[DFT-r2SCAN] MgPtVO4 (Imma, #74): largest single-site spin moment (m_max) = 2.020 μ_B
[PBE+U] AuFeHf2F11 (C2/m): magnetic moment per atom = 0.3 Bohr magnetons per atom
[PBE+D3] Cs2LiBiBr6 (Fm-3m, #225), -0.5% uniaxial strain along [111] (remark: doubtful): harmonic mean of the directional hole effective masses = 1.165 m0
[DFT-PBE] cubic CsPbF3 (Pm-3m, #221), at 2 GPa: harmonic mean of the directional hole effective masses = 0.347 m0, modulus of rigidity (Hill average) = 17.96 GPa, VRH Young's modulus = 47.95 GPa, elastic modulus C11 = 98.31 GPa, elastic modulus C12 = 23.44 GPa
[DFT (LDA)] rock-salt TiN (Fm-3m), -0.75% uniaxial strain along [110] (remark: without LO-TO splitting): maximum zone-center phonon frequency (no LO-TO splitting) = 562 cm^-1
[DFT-r2SCAN] Pb2ZrTiO6 (P4mm): calculated direct gap E_g,dir = 3.381 eV
[PW91] NaCrSe2 (R-3m, #166), +4.5% shear strain between [0001] and [1-100]: magnetic moment per atom = 0.8 Bohr magnetons per atom [measured: unstrained NaCrSe2 (R-3m): saturation moment per atom 0.75 μB (single crystal, in a saturating field, 2 K, SQUID magnetometry)]
[DFT-PBE] InPS4 (I-4), -1% biaxial strain in the (001) plane (remark: without LO-TO splitting): maximum zone-center phonon frequency (no LO-TO splitting) = 526 cm^-1
[DFT-PBE] PdRuNi2Ge2Si2 (Pm, #6): lattice parameter a = 6.223 Å, lattice parameter b = 3.169 Å, c = 11.33 Å, density = 7.822 g/cm^3, nearest-neighbor distance averaged over all atoms = 2.379 Å, β (conventional cell) = 90.00 deg
[PET-OMat-S (machine-learned potential)] InCr3O4Cl4, nanosheet, -1.5% biaxial strain in its plane: strain energy E_s = 4.809 meV atom⁻¹, avg. in-plane σ_2D (tension > 0) = -2.373 N/m
[SCAN] GeO, nanosheet: calculated direct gap E_g,dir = 3.040 eV
[GLLB-SC] NaCO2 (P2_1/c, #14), -1% uniaxial strain along [010] (remark: doubtful: the differences between the cells may be largely numerical noise or rounding): harmonic mean of the directional hole effective masses = 3.506 m0
[DFT (LDA)] TaMo2CrN4 (P3m1) (remark: doubtful): volume = 9 A^3/atom
[DFT-PBE] ZrSO5 (Pnma, #62): calculated direct gap E_g,dir = 3.771 eV
[PET-OMat-S (machine-learned potential)] BiCuSeO (P4/nmm, #129), -2% biaxial strain in the (110) plane (remark: without LO-TO splitting): maximum zone-center phonon frequency (no LO-TO splitting) = 439 cm^-1
[DFT-r2SCAN] Cd4HfSnO8 (P2/m, #10), at 5 GPa: maximum first-shell bond length around cadmium = 2.512 Å, volume strain ε_V = -3.016 %
[DFT (LDA)] Ti3Ni3GeSi2 (P-62m, #189), at 12 GPa: electronic density of states near the Fermi level (within about 0.2 eV) = 0.585 states/eV per atom
[DFT-r2SCAN] LiCuH2 (P4/mmm, #123): electronic density of states near the Fermi level (within about 0.2 eV) = 0.115 states/eV per atom
[Stillinger-Weber (force field)] CdZn3Se2Te2 (Pm, #6) (remark: without LO-TO splitting): maximum zone-center phonon frequency (no LO-TO splitting) = 317 cm^-1
[DFT-PBEsol] KIn2CP (P4mm, #99) (remark: doubtful): electronic density of states near the Fermi level (within about 0.2 eV) = 0.171 states/eV per atom
[rev-vdW-DF2] SnZrMoSe6 (P3m1): formation energy = -0.6 eV/atom
[DFT-PBEsol] CuCo2O4 (R3m, #160), +2% uniaxial strain along [0001]: electronic density of states near the Fermi level (within about 0.4 eV) = 0.657 states/eV per atom, spin polarisation in the vicinity of the Fermi level = -5.78 %, largest single-site spin moment (m_max) = 2.288 μ_B, strain energy E_s = 2.195 meV atom⁻¹, stress along the uniaxial loading direction (positive for tension) = 4.181 GPa
[DFT-r2SCAN] Cu2PbO2 (C2/c, #15), -2.25% biaxial strain in the (010) plane, other dimensions held: electron effective mass m* = 0.38 m0
[DFT-PBEsol] ordered Ta0.25Nb0.75W (Cmmm, #65): electronic density of states near the Fermi level (within about 0.2 eV) = 0.663 states/eV per atom
[DFT-PBEsol] Mn2PtNi (Pmmm), +1.5% biaxial strain in the (001) plane, other dimensions held (remark: doubtful): calculated bandgap = 0.0 eV
[CHGNet 0.3.0 (machine-learned potential)] CuGaF4 (Cmmm, #65), at 1 GPa: volume = 13 A^3/atom
[DFT-PBEsol] CsSbP2 (Fd-3m, #227): formation energy = 0.5 eV/atom
[PET-OMat-S (machine-learned potential)] HfNb (Pm-3m, #221): volume = 20 A^3/atom
[EAM (force field)] hcp Fe (P6_3/mmc, #194), -1.5% uniaxial strain along [11-20]: strain energy E_s = 0.882 meV atom⁻¹, stress along the uniaxial loading direction (positive for tension) = -1.761 GPa
[DFT-PBE] CoNiO2 (R-3m, #166), -2.4% biaxial strain in the (0001) plane: magnetic moment per atom = 0.2 Bohr magnetons per atom
[PBE+U] KCrF4 (Fd-3m, #227): largest single-site spin moment (m_max) = 2.960 μ_B
[DFT-PBE] AlSb (F-43m): calculated bandgap = 1.2 eV [measured: band gap 1.62 eV (300 K)]